formula, symmetry, case, method, remark, result, measured
yttrium niobate, #65, at 1.5 GPa, LDA, -, calculated band gap 2.20 eV, YNbO4 (C2/c) at ambient pressure: optical gap = 4.4 eV (luminescence excitation spectrum)
Sn7Si, P3m1, +0.75% biaxial strain in the (0001) plane, LDA, -, E(ε) − E(0) 1.252 meV atom⁻¹; ⟨σ∥⟩ (tension positive) 0.843 GPa, -
cubic perovskite cesium lead fluoride, -, -, LDA (VWN), -, calculated smallest valence-to-conduction band gap at the same k-point 2.577 eV, -
CuNiTi, #107, "ε_[110] = +2%, uniaxial", vdW-DF2, -, calculated band gap 0.00 eV, -
LiKH2O2, #115, -, GW (G0W0@PBE), -, calculated smallest valence-to-conduction band gap at the same k-point 6.013 eV, -
CdMg4O5, #166, -, LDA, -, calculated band gap 2.16 eV, -
SnHg5, #155, -, PBE, -, lattice parameter a 5.914 Å; c lattice constant 15.91 Å; calculated density 11.59 g cm⁻³; mean NN distance 3.260 Å; minimum first-shell distance around Hg 3.255 Å; distance from Hg to its farthest first-shell neighbor 3.532 Å, -
Pb2CdAs2, Cmc21, -, PBE, -, atomic volume 28.6 Å3/atom, -
hafnium(IV) nitride, #227, -, HSE06@PBE, -, calculated band gap 2.02 eV, Hf3N4 (I-43d): band gap = 2.05 eV (soft X-ray absorption and emission spectroscopy)
potassium, #229, at 1 GPa, AM05, -, atomic volume 56.9 Å3/atom, "K (Im-3m) at ambient pressure: volume = 71.77 Å³/atom (66 K, diffraction)"
GeSi4C7, #174, -, PBE+D3(BJ), -, ΔEf 0.41 eV atom⁻¹, -
V3PbGe4, #38, -, AM05, doubtful: it includes the strain energy of another functional's geometry, ΔEf 0.28 eV atom⁻¹, -
Ga4AsSb3, #8, at 0.5 GPa, PBEsol, -, atomic volume 26.9 Å3/atom, -
Ni2Au, #71, -, MACE-MPA-0 (machine-learned potential), -, ΔEf 0.11 eV atom⁻¹, -
TaScCl8, #3, -, PBE+D3(BJ), doubtful, unit-cell parameter b 7.271 Å, -
YCs2AsSe, #187, "ε_[11-20] = +2.4%, uniaxial", PBEsol, -, E(ε) − E(0) 0.271 meV atom⁻¹; uniaxial tensile stress (negative in compression) 0.078 GPa, -
CuPbS2, #123, -, MACE-MPA-0 (machine-learned potential), -, ΔEf -0.05 eV atom⁻¹, -
In4PSb3, #115, lattice fixed to that of In4AsSb3, PBEsol, without LO-TO splitting, ω_max(Γ) 262 cm-1, -
magnesium silicon nitride, #160, lattice fixed to that of MgGeN2, PBEsol, doubtful, reciprocal of the direction-averaged inverse hole effective mass 0.755 m_e, -
3R-molybdenum disulfide, -, "+2% [0001] uniaxial strain, lateral dimensions fixed", PBE+D3(BJ), -, mean NN distance 2.400 Å; minimum first-shell distance around S 2.400 Å; distance from S to its farthest first-shell neighbor 2.401 Å, -
L12 Pt3Pd, -, -, PET-OMat-S (machine-learned potential), -, polycrystalline shear modulus in the Voigt-Reuss-Hill approximation 41.69 GPa; modulus of elasticity (Hill average) 117.8 GPa; stiffness matrix element C11 251.9 GPa; stiffness matrix element C12 211.1 GPa; stiffness matrix element C44 67.03 GPa; Voigt-Reuss-Hill Poisson ratio ν_VRH 0.413, -
L12 AuCu3, Pm-3m, -, LDA, -, density of states within about 0.2 eV of the Fermi energy 0.254 states/eV per atom, -
Sr2CsAsCl2, #187, shear strain of +2.25% between the [0001] and [1-100] directions, WC, -, calculated band gap 0.48 eV, -
NbTaAl2O8, #12, -, MS2, doubtful: it includes the strain energy of another functional's geometry, ΔEf -2.93 eV atom⁻¹, -